Simulation summary

Within PBEsol, PtNiSi2 (platinum nickel silicide) [#4] is found to have a unit-cell edge length a of 5.795 Å, a unit cell dimension b of 5.388 Å, a unit-cell edge length c of 6.873 Å, a theoretical density of 9.592 g/cm³, an avg. NN distance r_NN of 2.333 Å and a conventional unit cell angle β of 90.29 degrees.

Within PBE, Cd3BeS3Se [#156] is found to have a volume per atom of 24.0 Å³ per atom.

Ba2LaAu3O6 (barium lanthanum gold oxide) [#123] was studied in PBEsol, where its volume per atom equals 17.6 Å³ per atom.

ordered Y3Sc0.5In0.5N4 [#12] (+4.5% uniaxial strain along [100], other dimensions held) was studied in PBEsol, where its electron band mass equals 0.27 m₀.

Within PW91, V4InC3 (vanadium indium carbide) [#194] (+4.5% biaxial strain in the (0001) plane) is found to have a calculated energy gap of 0.00 eV.

Experimentally, unstrained PtSn4 (Ccce) has a volume of 23.39 Å³/atom (diffraction). PtSn4 [Ccce] (+2% biaxial strain in the (001) plane) was studied in revPBE, where its volume per atom equals 26.2 Å³ per atom.

Within CHGNet 0.3.0+D3(BJ) (machine-learned potential), AlBNP [#187] (-1% uniaxial strain along [11-20]) is found to have a volume per atom of 15.2 Å³ per atom.

Within PET-MAD-S 1.6 (machine-learned potential), zinc-blende SiGe [F-43m] (+0.8% biaxial strain in the (001) plane) is found to have a volume per atom of 21.6 Å³ per atom.